Calculated properties

crystal & symmetry & system & theory & theoretical band gap E_g [eV] & lab value \\
\hline
Pb2AlTaO6 & P4/mmm, no. 123 & biaxially strained by +1% in the (001) plane & DFT (PBE) & 1.48 & - \\
Ga5AlN6 & R3, no. 146 & - & DFT-LDA & 2.28 & - \\
zincblende Si0.5Ge0.5 & F-43m, no. 216 & - & DFT (PBEsol) & 0.47 & Si0.5Ge0.5 (alloy, amorphous): optical gap 1.43 eV (film, hydrogenated a-Si,Ge:H, about 50 at.% Ge, magnetron sputtered, Tauc plot) \\
Ni4GeSi & Pmmn & +1.6% uniaxial strain along [010] & DFT (PBE) & 0.00 & - \\
Na5LiSe6 & P-62m, no. 189 & - & DFT (PBEsol) & 0.00 & - \\
Ba2YTaO6 & P4/mmm & - & HSE06@PBE & 4.34 & Ba2YTaO6 (Fm-3m): band gap 4.6 eV (powder, diffuse reflectance) \\
ordered BaZr0.5Ti0.5O3 & P4/mmm, no. 123 & -1% [001] uniaxial strain & r2SCAN meta-GGA & 2.71 & unstrained BaZr0.5Ti0.5O3 (alloy, Pm-3m): band gap 3.3 eV (diffuse reflectance) \\
ordered Ba0.5Sr0.5ZrO3 & R3m, no. 160 & - & DFT (PBEsol) & 3.30 & - \\
HgCd2Zn2S5 & R3m & - & DFT (PBE) & 0.65 & - \\
magnesium germanium nitride & R-3m, no. 166 & biaxially strained by +2% in the (0001) plane & GW (G0W0 from PBE) & 3.27 & MgGeN2 (Pna21): band gap 4.28 eV (film, optical transmittance) \\
Si3H & P-3m1, no. 164 & biaxially strained by +2% in the (0001) plane & GW (G0W0 from PBEsol) & 1.45 & - \\
ZrPtS4 & - & sheet & DFT (PBEsol) & 0.70 & - \\
K4P3Cl3 & Cm, no. 8 & - & HSE06@PBE & 2.71 & - \\
NaTiNBr & R3m, no. 160 & biaxially strained by +2% in the (11-20) plane & DFT (PBEsol) & 0.00 & - \\
CsCu2F3 & Cmcm, no. 63 & - & PBE+rVV10L & 1.02 & - \\
MgLu2O4 & I4/mmm, no. 139 & - & DFT (PBE) & 3.08 & - \\